When NbMo2ReS8 (Pm) is calculated with PET-MAD-S 1.6+D3(BJ) (machine-learned potential), the Voigt–Reuss–Hill shear modulus is 36.46 GPa, the E_Hill is 89.33 GPa and the Voigt-Reuss-Hill Poisson ratio ν_VRH is 0.225.
When yttrium hexaboride (YB6) (Pm-3m, #221) is calculated with DFT-r2SCAN, the formation energy from the elements is -0.47 eV per atom.
When CoPt2Ni (Cmmm) is calculated with DFT-r2SCAN, the electronic DOS in a window of about ±0.4 eV centered on the Fermi energy is 0.841 states/eV per atom, the DOS spin polarization near EF is -59.42 % and the maximum local spin moment is 2.178 μB.
We ran DFT-PBE on HfWO4 (Cmmm, #65) and found that its cell volume per atom is 12.2 Å³ per atom.
When the point defect S_F in fluorite calcium fluoride (1 in 16) is calculated with DFT-PBE, the net magnetic moment of the simulation cell (spin only) is 1 μB and the maximum local spin moment is 0.608 μB.
When ZnTe (F-43m) is measured, the surface energy is 0.56 J/m² ((110) face, fracture energy, fracture experiments). When the (10-10) wurtzite zinc telluride surface (11.1 Å film) is calculated with SevenNet-0+D3(BJ) (machine-learned potential), the surface energy per unit area is 0.41 J/m^2.
We ran DFT-r2SCAN on the point defect Mg_Au in bcc gold (1 in 32) (remark: doubtful: it includes the strain energy of another functional's geometry) and found that its substitution energy E_sub is -1.41 eV.
When the (110) surface of rock-salt LiCl (Fm-3m) (7.2 Å film) is calculated with PBE+D3(BJ) (remark: doubtful: it includes the strain energy of another functional's geometry), the surface energy per unit area is 0.50 J/m^2.
As measured, LaLuO3 (Pnma) has an optical gap of 5.6 eV (at an unstated temperature, on a single crystal). We ran PBE0@PBE on the (100) surface of LaLuO3 (P21/m) (11.9 Å film) and found that its computed energy band gap is 5.65 eV.
We ran DFT-PBEsol on the (110) B2 TiOs surface (10.8 Å film) and found that its surface energy per unit area is 3.20 J/m^2.
When Ru2Co5Ge2Si2 (P3m1) is calculated with DFT-PBEsol, the cell parameter a is 3.932 Å and the unit-cell edge length c is 10.13 Å.
We ran DFT-PBE on the point defect Cu_Hf in tetragonal hafnia (1 in 8) and found that its cell parameter a is 3.614 Å, its unit-cell edge length c is 5.110 Å, its ⟨d⟩ from the doped site to its 4 NNs is 1.959 Å and its volume change per atom is -1.872 %.
When the (100) surface of Ca4PSbO (I4mm) (11.3 Å film) is calculated with DFT-PBEsol, the mean nearest-neighbour distance is 2.537 Å, the film thickness t from the outermost nuclear positions is 9.514 Å and the shortest interatomic distance is 2.260 Å.
When the point defect Hg_Bi (site 2 of 2) in NiBi2TiS6 (R3, #146) (1 in 8) is calculated with DFT-r2SCAN (remark: not the ground state; doubtful: the moment doesn't fit the electron count, so bands are partly filled on this k-mesh), the computed maximum bandgap in the neighbourhood of the Fermi energy is 0.379 eV and the computed ε(lowest unoccupied) − ε(highest occupied) is 0.000 eV.
We ran r2SCAN+rVV10 on Y4Ti3NiO12 (P-1) (remark: not the ground state; doubtful) and found that its electronic DOS in a window of about ±0.4 eV centered on the Fermi energy is 0.265 states/eV per atom and its DOS spin polarization near EF is 21.02 %.
As measured, NiO (R-3m) has a band gap of 4.0 eV (powder, O K-edge x-ray emission and absorption). When NiO (R-3m) is calculated with PW91, the computed maximum bandgap in the neighbourhood of the Fermi energy is 0.977 eV and the computed ε(lowest unoccupied) − ε(highest occupied) is 0.977 eV.
When the (10-10) Ga3AlIn2N6 surface (P31m, #157) (14.8 Å film) is calculated with optB88-vdW (remark: doubtful: it includes the strain energy of another functional's geometry), the surface energy per unit area is 1.68 J/m^2.
When HfGeSi2N4O2 (P1, #1) is calculated with DFT-PBE, the average distance from Hf to its 4 nearest neighbors is 2.028 Å.
We ran DFT-PBE on ZrWC (P3m1, #156) and found that its electronic DOS in a window of about ±0.4 eV centered on the Fermi energy is 0.565 states/eV per atom.
When the (11-20) AgCuAl2O4 surface (P-6m2, #187) (4.4 Å film) is calculated with PBE+D4, the computed min. direct gap is 0.966 eV.
Measurements on Mo0.5W0.5Se2 (monolayer, P63/mmc) find an optical gap of 1.57 eV (monolayer, 300 K, photoluminescence). We ran r2SCAN+rVV10 on WMoSe4 (Pmmn, #59) and found that its computed energy band gap is 0.88 eV.
When SrFeNO2 (P4/mmm) is calculated with DFT-PBE, the electronic DOS in a window of about ±0.4 eV centered on the Fermi energy is 0.495 states/eV per atom, the DOS spin polarization near EF is -14.74 % and the maximum local spin moment is 2.030 μB.
We ran PW91 on the (001) surface of rock-salt TiN (Fm-3m) (14.9 Å film) (remark: doubtful: it includes the strain energy of another functional's geometry) and found that its surface energy per unit area is 1.30 J/m^2.
We ran DFT-r2SCAN on the (010) Zr4CN3 surface (C2/m, #12) (4.9 Å film) and found that its electronic DOS in a window of about ±0.2 eV centered on the Fermi energy is 0.414 states/eV per atom.